Relaxed structures from a DFT study of Nb on Al's site in Y3Al5O12 (Ia-3d)

They can include metastable forms and reference structures, such as a clean host or a free molecule. Learned potentials proposed many of the starting structures, and made any amorphous part.

A periodic cell (Al19NbO48Y12, charge -1, atomic moments summing to 2.3 μB), relaxed in r2SCAN with forces of up to 0.23 eV/Å left:
80
Lattice="6.0052 6.0052 -6.0052 6.0052 6.0052 6.0052 6.0052 -6.0052 -6.0052" pbc="T T T"
O 11.613 0.593 -10.242
Al 10.508 0 -9.009
O 13.177 2.435 -8.636
O 9.405 1.234 -8.414
Al 11.975 3.009 -7.511
O 8.42 3.372 -7.223
O 7.841 -0.373 -6.573
O 6.594 -4.219 -6.377
O 11.384 1.804 -6.365
O 12.656 4.207 -6.435
Al 9.044 -1.497 -5.999
Al 6.057 0.014 -5.969
Al 12.006 0.013 -5.996
Y 9.007 1.507 -6.002
Al 9.01 4.503 -6.001
Y 15.015 4.497 -6.01
O 6.65 1.797 -5.577
O 10.244 -0.36 -5.383
O 7.766 5.607 -5.434
O 13.847 6.377 -5.439
O 8.366 -2.573 -4.8
O 14.426 2.634 -4.789
O 9.6 3.398 -4.757
Y 6.008 -3.001 -4.515
Al 5.97 2.996 -4.501
Y 12.041 3.014 -4.505
O 11.888 5.274 -4.318
O 6.37 -0.604 -4.205
O 12.382 0.607 -4.209
O 9.131 7.316 -3.733
O 8.645 1.202 -3.609
O 15.409 4.772 -3.599
O 4.772 2.379 -3.363
O 7.173 3.57 -3.377
O 13.252 8.434 -3.402
Al 8.956 -2.967 -3.017
Y 4.494 0 -3.004
Al 7.507 0 -3.004
Y 10.518 0 -3.003
Al 3.008 2.993 -2.99
Al 8.957 2.966 -2.989
Y 7.455 6.005 -3.003
Nb 10.512 6.003 -3.005
Y 13.562 6.005 -3.002
O 4.772 -2.38 -2.644
O 10.78 2.417 -2.623
O 13.253 3.576 -2.604
O 8.644 -1.202 -2.398
O 2.634 1.207 -2.396
O 9.13 4.695 -2.272
O 6.37 0.604 -1.802
O 5.607 5.412 -1.77
O 11.886 6.736 -1.69
Y 6.008 3.002 -1.496
Al 12.009 3.01 -1.501
Y 12.04 8.996 -1.5
O 9.599 8.613 -1.25
O 8.366 2.573 -1.207
O 3.629 3.363 -1.199
O 4.234 -0.381 -0.589
O 10.243 0.36 -0.624
O 7.766 6.404 -0.573
O 11.417 4.252 -0.394
Al 6.058 -0.015 -0.038
Y 2.972 1.502 0.012
Al 9.045 1.498 -0.008
Y 8.979 4.503 -0.013
Al 9.01 7.508 -0.006
Al 12.007 11.997 -0.012
O 5.413 1.753 0.391
O 6.594 4.219 0.369
O 11.384 10.206 0.358
O 10.239 6.386 0.587
O 9.634 2.642 1.198
Al 6.003 2.995 1.499
O 8.638 4.798 2.394
O 4.775 3.588 2.621
Al 9.013 3.012 2.989
Al 7.508 6.005 3.002
O 6.377 5.398 4.208

A periodic cell (Al19NbO48Y12, charge +1, atomic moments summing to 0.8 μB), relaxed in r2SCAN with forces of up to 0.35 eV/Å left:
80
Lattice="6.0052 6.0052 -6.0052 6.0052 6.0052 6.0052 6.0052 -6.0052 -6.0052" pbc="T T T"
O 11.617 0.605 -10.235
Al 10.51 0 -9.009
O 13.194 2.414 -8.649
O 9.406 1.228 -8.401
Al 11.988 3.011 -7.511
O 8.415 3.373 -7.219
O 7.825 -0.36 -6.594
O 6.598 -4.216 -6.377
O 11.394 1.794 -6.373
O 12.624 4.214 -6.393
Al 9.032 -1.498 -5.999
Al 6.049 -0.002 -5.957
Al 12.001 0.003 -5.999
Y 9.017 1.51 -5.995
Al 9.002 4.511 -6.005
Y 15.021 4.495 -6.017
O 6.619 1.791 -5.62
O 10.235 -0.363 -5.382
O 7.773 5.628 -5.407
O 13.83 6.365 -5.418
O 8.395 -2.615 -4.796
O 14.42 2.633 -4.793
O 9.609 3.419 -4.756
Y 5.997 -2.993 -4.513
Al 5.983 2.994 -4.501
Y 12.053 2.965 -4.513
O 6.375 -0.613 -4.211
O 12.383 0.612 -4.213
O 11.799 5.349 -4.249
O 9.219 7.251 -3.671
O 8.639 1.206 -3.616
O 15.412 4.777 -3.611
O 4.779 2.378 -3.367
O 7.189 3.591 -3.363
O 13.245 8.406 -3.38
Al 3.013 -2.995 -3.005
Al 8.964 -2.954 -3.003
Y 4.5 0 -3.003
Al 7.506 0 -3.003
Y 10.515 0 -3.004
Al 3.013 2.995 -3.002
Al 8.964 2.954 -3.004
Y 7.399 6.006 -3.004
Nb 10.504 6.005 -3.003
Y 13.635 6.005 -3.004
O 4.779 -2.378 -2.64
O 10.787 2.426 -2.642
O 13.245 3.605 -2.627
O 8.639 -1.206 -2.391
O 2.63 1.21 -2.394
O 9.219 4.76 -2.336
O 6.375 0.613 -1.796
O 5.612 5.399 -1.778
O 11.798 6.662 -1.758
Y 5.997 2.992 -1.493
Al 12.017 3.003 -1.51
Y 12.053 9.046 -1.496
O 9.609 8.592 -1.251
O 8.395 2.615 -1.211
O 3.62 3.369 -1.212
O 4.226 -0.362 -0.578
O 10.235 0.363 -0.625
O 7.773 6.383 -0.6
O 11.409 4.251 -0.415
Al 6.049 0.002 -0.05
Al 12.001 -0.003 -0.009
Y 2.959 1.509 -0.042
Al 9.032 1.497 -0.008
Y 8.964 4.496 0.04
Al 9.002 7.499 -0.002
O 5.404 1.754 0.413
O 6.598 4.216 0.37
O 11.393 10.216 0.365
O 10.232 6.367 0.576
O 9.626 2.636 1.21
Al 6.012 3.002 1.508
O 8.635 4.795 2.393
O 4.781 3.579 2.64
Al 7.506 6.005 3.002
O 6.378 5.394 4.212

A periodic cell (Al39NbO96Y24, charge +2), relaxed in r2SCAN:
160
Lattice="0 0 -12.0104 0 12.0104 0 12.0104 0 0" pbc="T T T"
Y 3.121 1.539 -11.992
Al 8.935 1.534 -11.987
Y 8.995 4.519 -12.006
O 5.406 1.795 -11.64
O 6.616 4.221 -11.641
O 0.611 7.777 -11.647
O 11.405 10.172 -11.627
O 7.776 0.363 -11.4
O 4.216 5.635 -11.402
O 10.23 6.378 -11.405
O 1.839 11.627 -11.406
O 9.633 2.621 -10.795
O 2.389 3.371 -10.798
O 8.399 8.637 -10.802
O 3.621 9.37 -10.795
Al 6.013 3.017 -10.505
Y 0.018 3.122 -10.471
Al 0.023 8.935 -10.477
Y 5.998 8.985 -10.498
O 11.627 0.605 -10.171
O 0.369 5.407 -10.215
O 6.372 6.61 -10.223
O 5.633 11.405 -10.23
O 3.37 1.212 -9.621
O 8.643 4.789 -9.616
O 2.626 7.227 -9.614
O 9.389 10.795 -9.633
O 7.227 2.396 -9.384
O 4.787 3.605 -9.381
O 10.794 8.39 -9.37
O 1.215 9.633 -9.39
Al 4.513 0.001 -9.01
Al 3.01 3.01 -9
Al 9.004 3.008 -9.004
Al 1.505 6.013 -8.994
Y 4.505 6.006 -8.997
Al 7.504 6.002 -9.008
Y 10.497 6.013 -8.984
Al 3.006 9.004 -9.002
Al 9.002 9.004 -9.004
Y 7.492 12.006 -8.996
Y 1.539 0.018 -8.889
Al 10.476 11.987 -8.935
O 1.212 2.389 -8.639
O 10.802 3.611 -8.637
O 4.788 8.407 -8.635
O 7.222 9.617 -8.643
O 9.369 1.216 -8.39
O 2.629 4.788 -8.405
O 8.635 7.222 -8.406
O 3.373 10.803 -8.4
O 5.635 0.608 -7.794
O 6.374 5.397 -7.793
O 0.368 6.617 -7.789
O 11.647 11.399 -7.776
Al 0.001 3.001 -7.497
Y 6.005 3.013 -7.505
Y 0.004 8.996 -7.492
Al 6.009 9.008 -7.504
O 3.605 2.63 -7.223
O 8.406 3.375 -7.222
O 2.393 8.644 -7.222
O 9.614 9.384 -7.227
O 1.794 0.37 -6.604
O 10.223 5.638 -6.609
O 4.217 6.375 -6.613
O 7.789 11.642 -6.616
O 11.405 1.781 -6.377
O 0.608 4.217 -6.375
O 6.613 7.794 -6.375
O 5.4 10.223 -6.373
Al 0 0 -6.005
Al 6.005 0 -6.005
Al 3.016 1.506 -5.997
Y 8.984 1.513 -6.012
Y 3.012 4.505 -6.005
Al 9.008 4.506 -6.001
Al 0 6.005 -6.005
Al 6.005 6.005 -6.005
Al 3.002 7.505 -6.009
Y 8.997 7.505 -6.005
Y 3.025 10.498 -5.998
Al 8.994 10.505 -6.013
O 6.61 1.788 -5.638
O 5.396 4.217 -5.635
O 11.402 7.794 -5.635
O 0.605 10.23 -5.633
O 4.221 0.369 -5.394
O 7.793 5.635 -5.397
O 1.787 6.373 -5.401
O 10.215 11.641 -5.406
O 2.395 2.626 -4.783
O 9.616 3.367 -4.788
O 3.604 8.635 -4.789
O 8.405 9.381 -4.787
Al 6.001 3.002 -4.506
Y 12.005 3.015 -4.518
Y 6.005 8.998 -4.505
Al 12.009 9.01 -4.513
O 0.362 0.611 -4.234
O 11.642 5.394 -4.221
O 5.636 6.614 -4.217
O 6.375 11.403 -4.216
O 8.637 1.208 -3.611
O 3.375 4.789 -3.604
O 9.38 7.223 -3.605
O 2.641 10.795 -3.621
O 4.788 2.394 -3.367
O 7.221 3.604 -3.375
O 1.207 8.4 -3.374
O 10.798 9.621 -3.371
Al 1.533 0.024 -3.075
Y 10.471 11.993 -3.122
Y 4.518 0.005 -3.015
Al 7.497 -0.001 -3.001
Al 3.008 3.007 -3.006
Al 9.004 3.006 -3.008
Y 1.512 5.998 -3.026
Al 4.506 6.009 -3.002
Y 7.505 6.005 -3.013
Al 10.504 5.998 -3.016
Al 3.006 9.003 -3.006
Al 9 9 -3.01
O 10.794 2.378 -2.621
O 1.216 3.621 -2.641
O 7.223 8.406 -2.63
O 4.783 9.615 -2.626
O 2.621 1.215 -2.377
O 9.383 4.783 -2.396
O 3.366 7.222 -2.394
O 8.639 10.798 -2.389
O 6.377 0.606 -1.781
O 5.637 5.4 -1.788
O 11.641 6.604 -1.795
O 0.382 11.406 -1.839
Y 6.012 3.026 -1.512
Al 11.987 3.076 -1.534
Y 11.992 8.889 -1.539
Al 5.997 8.994 -1.506
O 8.389 2.641 -1.216
O 3.61 3.374 -1.208
O 9.621 8.639 -1.212
O 2.377 9.39 -1.215
O 10.171 0.384 -0.605
O 1.78 5.633 -0.605
O 7.794 6.376 -0.608
O 4.234 11.648 -0.611
O 0.605 1.839 -0.383
O 11.399 4.234 -0.363
O 5.393 7.79 -0.369
O 6.604 10.216 -0.37
Nb -0.001 0 0
Al 6.005 0 0
Al 3 4.513 0.001
Al 0 6.005 0
Al 6.005 6.005 0
Y 3.015 7.492 -0.004
Al 9.009 7.498 -0.001
Al 3.075 10.477 -0.023
Y 8.889 10.472 -0.018

A periodic cell (Al39NbO96Y24, atomic moments summing to 1.7 μB), relaxed in r2SCAN:
160
Lattice="0 0 -12.0104 0 12.0104 0 12.0104 0 0" pbc="T T T"
Y 3.044 1.522 -11.987
Y 9.012 4.515 -12.007
Al 8.999 7.507 -12.009
Al 3.077 10.489 -12.005
O 5.404 1.795 -11.638
O 6.606 4.222 -11.638
O 0.639 7.757 -11.638
O 11.241 10.019 -11.634
O 7.764 0.365 -11.38
O 4.221 5.641 -11.409
O 10.226 6.396 -11.398
O 1.939 11.637 -11.308
O 9.598 2.623 -10.806
O 2.445 3.398 -10.762
O 8.397 8.636 -10.789
O 3.639 9.346 -10.791
Al 6.007 3.011 -10.504
Y 0.036 3.05 -10.506
Al 11.995 8.929 -10.491
Y 6.006 8.994 -10.504
O 0.372 5.398 -10.215
O 6.373 6.611 -10.22
O 5.618 11.398 -10.226
O 11.627 0.716 -10.081
O 3.387 1.234 -9.581
O 8.638 4.79 -9.615
O 2.633 7.216 -9.607
O 9.384 10.801 -9.594
O 7.221 2.399 -9.378
O 4.805 3.622 -9.365
O 1.202 9.599 -9.391
O 10.792 8.363 -9.335
Y 1.517 0.023 -8.951
Al 3.022 3.018 -8.991
Al 9.007 3.001 -9.011
Al 1.506 6.001 -8.997
Y 4.505 6.007 -9.003
Al 7.504 6.002 -9.006
Y 10.504 6.003 -8.994
Al 2.999 9.002 -9.01
Al 9.008 9.005 -9.002
Al 4.504 12.008 -9.002
Y 7.496 12.004 -9.012
Al 10.491 -0.001 -8.937
O 1.238 2.423 -8.623
O 10.793 3.609 -8.642
O 4.789 8.399 -8.63
O 7.22 9.613 -8.636
O 9.35 1.216 -8.374
O 2.643 4.799 -8.382
O 8.629 7.217 -8.396
O 3.366 10.792 -8.402
O 5.639 0.6 -7.791
O 6.375 5.401 -7.79
O 0.374 6.604 -7.787
O 11.646 11.382 -7.764
Y 6.011 3.008 -7.506
Al 12.009 3.007 -7.511
Y 0.004 9.005 -7.495
Al 6.006 9.005 -7.504
O 3.625 2.639 -7.21
O 8.402 3.38 -7.22
O 2.394 8.638 -7.22
O 9.609 9.38 -7.216
O 1.795 0.37 -6.609
O 10.222 5.637 -6.61
O 4.22 6.376 -6.608
O 7.788 11.64 -6.607
O 11.4 1.783 -6.392
O 0.6 4.218 -6.374
O 6.608 7.791 -6.374
O 5.398 10.221 -6.374
Al 0 0 -6.005
Al 6.005 0 -6.005
Al 3.014 1.504 -6.006
Y 8.995 1.509 -6.009
Y 3.008 4.504 -6.003
Al 9.008 4.506 -6.002
Al 0 6.005 -6.005
Al 6.005 6.005 -6.005
Al 3.002 7.504 -6.008
Y 9.003 7.506 -6.008
Y 3.015 10.501 -6.001
Al 8.996 10.506 -6.004
O 6.612 1.789 -5.636
O 5.402 4.219 -5.636
O 11.411 7.792 -5.637
O 0.61 10.227 -5.618
O 4.222 0.37 -5.403
O 7.791 5.634 -5.402
O 1.788 6.373 -5.4
O 10.215 11.64 -5.401
O 2.401 2.631 -4.794
O 9.616 3.371 -4.79
O 3.608 8.63 -4.79
O 8.385 9.371 -4.8
Al 6.004 3.005 -4.506
Y 12.006 3.005 -4.515
Al 0.002 9.003 -4.499
Y 5.999 9.002 -4.504
O 0.364 0.628 -4.246
O 11.637 5.405 -4.223
O 5.635 6.609 -4.22
O 6.371 11.411 -4.219
O 8.644 1.217 -3.608
O 3.381 4.793 -3.615
O 9.367 7.211 -3.628
O 2.66 10.794 -3.636
O 4.79 2.397 -3.374
O 7.221 3.61 -3.38
O 1.217 8.401 -3.367
O 10.772 9.586 -3.387
Al 1.519 0 -3.073
Y 10.494 11.986 -3.058
Y 4.514 0.005 -2.998
Al 7.507 0.002 -3.008
Al 3.002 3.005 -3.008
Al 9.011 3.008 -3
Y 1.506 6.007 -3.015
Al 4.506 6.008 -3.004
Y 7.505 6.002 -3.007
Al 10.504 6.009 -3.013
Al 3.003 9.009 -2.999
Al 8.988 8.992 -3.019
O 1.218 3.647 -2.675
O 10.809 2.411 -2.619
O 7.205 8.388 -2.646
O 4.789 9.611 -2.632
O 2.626 1.209 -2.416
O 9.378 4.794 -2.403
O 3.372 7.221 -2.395
O 8.623 10.776 -2.429
O 0.384 11.295 -1.928
O 6.392 0.612 -1.785
O 5.636 5.399 -1.79
O 11.638 6.613 -1.795
Y 6.004 3.016 -1.506
Al 0.015 3.081 -1.519
Al 6.003 8.998 -1.506
Y 11.973 8.961 -1.503
O 8.371 2.664 -1.219
O 3.613 3.375 -1.222
O 9.565 8.612 -1.248
O 2.412 9.387 -1.204
O 10.072 0.374 -0.701
O 1.784 5.614 -0.612
O 7.789 6.369 -0.6
O 4.246 11.645 -0.63
O 0.769 1.992 -0.375
O 11.371 4.253 -0.372
O 5.404 7.788 -0.372
O 6.606 10.215 -0.371
Nb 0 0 0.001
Al 6.005 0 0
Al 8.933 1.521 -0.005
Al 3.012 4.503 -0.001
Al 0 6.005 0
Al 6.005 6.005 0
Y 2.998 7.495 -0.004
Y 8.967 10.488 -0.024

A periodic cell (Al39NbO96Y24, charge -2, atomic moments summing to 1.7 μB), relaxed in r2SCAN:
160
Lattice="0 0 -12.0104 0 12.0104 0 12.0104 0 0" pbc="T T T"
Al 8.838 1.592 -11.986
Y 9.012 4.546 -12.004
Al 6.002 6.014 -12.005
Al 9.003 7.534 -11.994
Al 3.065 10.493 -12.005
Al 6.008 12.007 -12.008
O 5.387 1.8 -11.645
O 6.585 4.237 -11.623
O 0.674 7.732 -11.615
O 4.213 5.637 -11.409
O 10.229 6.406 -11.387
O 11.239 9.962 -11.417
O 7.732 0.396 -11.337
O 1.904 11.608 -11.311
O 9.553 2.669 -10.784
O 2.42 3.374 -10.787
O 8.404 8.641 -10.768
O 3.633 9.343 -10.786
Al 5.986 3.012 -10.509
Y 11.997 2.98 -10.523
Y 6.037 9.017 -10.519
Al 0.025 8.838 -10.419
O 0.366 5.387 -10.21
O 6.365 6.616 -10.215
O 5.607 11.39 -10.223
O 11.608 0.701 -10.107
O 3.373 1.224 -9.591
O 8.631 4.807 -9.599
O 2.638 7.201 -9.593
O 9.374 10.796 -9.534
O 7.202 2.417 -9.373
O 4.784 3.619 -9.371
O 10.805 8.306 -9.272
O 1.227 9.553 -9.341
Al 3.002 3.002 -9.009
Al 8.992 3.009 -8.997
Al 1.503 5.986 -8.999
Y 4.501 6.005 -9.009
Al 7.497 6.015 -9.001
Y 10.505 5.994 -8.981
Al 3.015 8.992 -9.002
Al 9.014 9.009 -9.001
Y 1.488 11.996 -9.032
Al 4.495 12.008 -9.005
Y 7.505 11.994 -9.022
Al 10.493 0.007 -8.947
O 1.224 2.42 -8.637
O 10.783 3.607 -8.636
O 4.795 8.393 -8.63
O 7.215 9.612 -8.626
O 9.343 1.224 -8.378
O 2.64 4.784 -8.392
O 8.618 7.219 -8.378
O 3.374 10.783 -8.404
O 5.638 0.602 -7.798
O 6.367 5.399 -7.794
O 0.388 6.586 -7.774
O 11.653 11.377 -7.772
Y 6.005 3.001 -7.51
Al 12.008 3.006 -7.516
Y 0.007 9.011 -7.464
Al 6.004 9.003 -7.504
O 3.619 2.639 -7.227
O 8.392 3.38 -7.216
O 2.412 8.63 -7.204
O 9.613 9.366 -7.2
O 1.801 0.366 -6.624
O 10.224 5.637 -6.606
O 4.218 6.367 -6.611
O 7.79 11.637 -6.597
O 11.391 1.788 -6.404
O 0.603 4.213 -6.374
O 6.598 7.786 -6.375
O 5.405 10.223 -6.374
Al 6.014 0.006 -6.009
Al 12.008 0.003 -6.003
Al 3.013 1.502 -6.025
Y 9.017 1.492 -5.974
Y 3.002 4.5 -6.006
Al 9.004 4.507 -6.008
Al 0.007 6.002 -5.997
Al 6.003 6.003 -6.008
Al 3.01 7.497 -5.995
Y 9.007 7.509 -6.002
Y 3.029 10.505 -6.017
Al 9.006 10.506 -5.993
O 6.616 1.796 -5.646
O 5.4 4.217 -5.644
O 11.429 7.788 -5.629
O 0.625 10.229 -5.605
O 4.237 0.388 -5.425
O 7.786 5.636 -5.414
O 1.796 6.365 -5.396
O 10.229 11.632 -5.421
O 2.418 2.637 -4.809
O 9.613 3.385 -4.796
O 3.634 8.618 -4.792
O 8.368 9.361 -4.808
Al 6.016 3.009 -4.514
Y 11.995 2.989 -4.506
Al 0.017 9.003 -4.477
Y 6.01 9.007 -4.502
O 0.397 0.673 -4.279
O 11.638 5.414 -4.221
O 5.637 6.597 -4.225
O 6.382 11.429 -4.223
O 2.739 10.804 -3.705
O 8.642 1.242 -3.607
O 3.38 4.795 -3.619
O 9.361 7.203 -3.643
O 4.807 2.412 -3.38
O 7.22 3.632 -3.393
O 1.243 8.403 -3.37
O 10.755 9.557 -3.418
Al 1.592 0.025 -3.172
Y 4.547 0.007 -2.999
Al 7.534 0.016 -3.008
Al 3.01 3.014 -3.019
Al 9.01 3.01 -2.997
Y 1.493 6.036 -2.994
Al 4.507 6.003 -3.008
Y 7.51 6.009 -3.004
Al 10.506 6.017 -3.005
Al 3.01 9.014 -3.002
Al 8.997 8.997 -3.014
Y 10.557 11.931 -2.885
O 1.225 3.632 -2.668
O 10.797 2.478 -2.636
O 7.203 8.368 -2.65
O 4.812 9.613 -2.644
O 2.67 1.226 -2.457
O 8.592 10.755 -2.453
O 9.366 4.812 -2.399
O 3.386 7.215 -2.398
O 0.595 11.237 -2.049
O 6.407 0.624 -1.782
O 5.637 5.404 -1.788
O 11.632 6.591 -1.783
Y 5.994 3.029 -1.506
Al 0.007 3.064 -1.518
Al 6.018 9.006 -1.505
Y 11.931 9.125 -1.454
O 9.558 8.592 -1.256
O 8.306 2.74 -1.206
O 3.607 3.375 -1.228
O 2.478 9.374 -1.215
O 9.961 0.595 -0.773
O 1.788 5.607 -0.62
O 7.788 6.382 -0.582
O 4.24 11.652 -0.633
O 0.701 1.904 -0.402
O 11.377 4.24 -0.359
O 5.415 7.789 -0.374
O 6.59 10.228 -0.379
Y 9.126 10.557 -0.08
Nb 11.863 11.864 -0.148
Y 2.98 1.488 -0.014
Al 3.006 4.495 -0.003
Al 0.003 6.008 -0.004
Y 2.99 7.505 -0.016

A periodic cell (Al39NbO96Y24, charge -1, atomic moments summing to 2.4 μB), relaxed in r2SCAN:
160
Lattice="0 0 -12.0104 0 12.0104 0 12.0104 0 0" pbc="T T T"
Al 6.004 0 -12.006
Y 3.005 1.497 -12
Y 9.013 4.527 -12.005
Al 6.005 6.009 -12.007
Al 9.003 7.524 -12.003
Al 3.07 10.492 -12
O 5.394 1.796 -11.64
O 6.596 4.23 -11.63
O 0.661 7.747 -11.632
O 11.215 9.968 -11.55
O 4.218 5.637 -11.412
O 10.23 6.404 -11.396
O 7.746 0.379 -11.35
O 1.948 11.624 -11.277
O 9.573 2.639 -10.801
O 2.433 3.385 -10.774
O 8.398 8.644 -10.78
O 3.64 9.339 -10.789
Y 0.009 3.006 -10.514
Al 5.995 3.012 -10.506
Al 12.009 8.886 -10.461
Y 6.016 9.005 -10.506
O 0.37 5.394 -10.214
O 6.37 6.614 -10.218
O 5.609 11.394 -10.222
O 11.624 0.734 -10.062
O 3.384 1.236 -9.578
O 8.634 4.798 -9.61
O 2.636 7.21 -9.601
O 9.378 10.802 -9.567
O 7.209 2.409 -9.375
O 4.795 3.625 -9.367
O 1.209 9.574 -9.372
O 10.796 8.337 -9.306
Y 1.497 0.01 -9.005
Al 3.013 3.013 -8.998
Al 8.999 3.003 -9.006
Al 1.504 5.995 -8.998
Y 4.502 6.009 -9.007
Al 7.5 6.008 -9.004
Y 10.505 6 -8.99
Al 3.004 8.999 -9.007
Al 9.01 9.009 -9
Al 4.495 12.007 -9.001
Y 7.497 12.003 -9.012
Al 10.491 0.011 -8.94
O 1.236 2.433 -8.626
O 10.785 3.61 -8.641
O 4.791 8.397 -8.627
O 7.217 9.614 -8.629
O 9.339 1.221 -8.37
O 2.643 4.796 -8.385
O 8.624 7.219 -8.388
O 3.369 10.786 -8.401
O 5.637 0.598 -7.792
O 6.37 5.4 -7.792
O 0.38 6.596 -7.781
O 11.643 11.376 -7.764
Y 6.008 3.003 -7.508
Al 12.007 3.009 -7.515
Y 0.005 9.014 -7.483
Al 6.004 9.006 -7.501
O 3.625 2.643 -7.215
O 8.396 3.382 -7.219
O 2.4 8.634 -7.212
O 9.609 9.375 -7.207
O 1.796 0.37 -6.616
O 10.223 5.639 -6.609
O 4.218 6.37 -6.61
O 7.79 11.639 -6.599
O 11.394 1.788 -6.401
O 0.598 4.218 -6.373
O 6.603 7.789 -6.374
O 5.4 10.223 -6.371
Al -0.001 0.004 -6.006
Al 6.009 0.003 -6.005
Al 3.012 1.504 -6.015
Y 9.005 1.504 -5.994
Y 3.003 4.502 -6.002
Al 9.006 4.509 -6.006
Al 0.003 6.006 -6.001
Al 6.004 6.004 -6.006
Al 3.006 7.501 -6.002
Y 9.004 7.509 -6.005
Y 3.02 10.505 -6.011
Al 9.002 10.507 -5.995
O 6.614 1.792 -5.64
O 5.4 4.218 -5.64
O 11.419 7.792 -5.632
O 0.615 10.23 -5.606
O 4.229 0.38 -5.414
O 7.788 5.637 -5.408
O 1.792 6.37 -5.396
O 10.221 11.639 -5.4
O 2.409 2.635 -4.8
O 9.614 3.381 -4.793
O 3.622 8.623 -4.792
O 8.377 9.365 -4.803
Al 6.008 3.006 -4.51
Y 12.003 2.999 -4.513
Al 0.007 9.004 -4.486
Y 6.005 9.004 -4.502
O 0.379 0.66 -4.263
O 11.64 5.411 -4.22
O 5.637 6.602 -4.222
O 6.377 11.42 -4.218
O 2.704 10.796 -3.674
O 8.644 1.23 -3.612
O 3.382 4.791 -3.614
O 9.364 7.207 -3.633
O 4.798 2.401 -3.376
O 7.219 3.622 -3.387
O 1.23 8.399 -3.367
O 10.763 9.563 -3.392
Al 1.55 12.009 -3.124
Y 4.527 0.005 -2.996
Al 7.524 0.008 -3.007
Al 3.003 3.004 -3.011
Al 9.009 3.01 -3
Y 1.504 6.016 -3.005
Al 4.509 6.004 -3.004
Y 7.509 6.005 -3.007
Al 10.507 6.015 -3.008
Al 3.01 9.01 -3.001
Al 8.993 8.993 -3.017
Y 10.526 11.977 -2.988
O 1.221 3.64 -2.671
O 10.802 2.444 -2.631
O 7.207 8.378 -2.646
O 4.803 9.61 -2.635
O 2.639 1.209 -2.436
O 9.375 4.803 -2.401
O 3.381 7.217 -2.396
O 8.618 10.763 -2.447
O 0.461 11.215 -2.042
O 6.404 0.615 -1.78
O 5.639 5.4 -1.787
O 11.639 6.611 -1.789
Y 6 3.02 -1.505
Al 0.011 3.07 -1.519
Al 6.015 9.002 -1.503
Y 11.977 9.021 -1.484
O 8.337 2.704 -1.214
O 3.61 3.369 -1.225
O 9.562 8.618 -1.247
O 2.444 9.379 -1.209
O 9.968 0.46 -0.794
O 1.788 5.609 -0.616
O 7.792 6.377 -0.591
O 4.247 11.644 -0.634
O 0.733 1.948 -0.386
O 11.376 4.247 -0.367
O 5.412 7.79 -0.371
O 6.61 10.221 -0.372
Nb 11.941 11.941 -0.069
Al 8.886 1.549 -0.001
Al 3.009 4.495 -0.003
Al 0.004 6.004 0
Y 2.999 7.497 -0.007
Y 9.021 10.526 -0.033
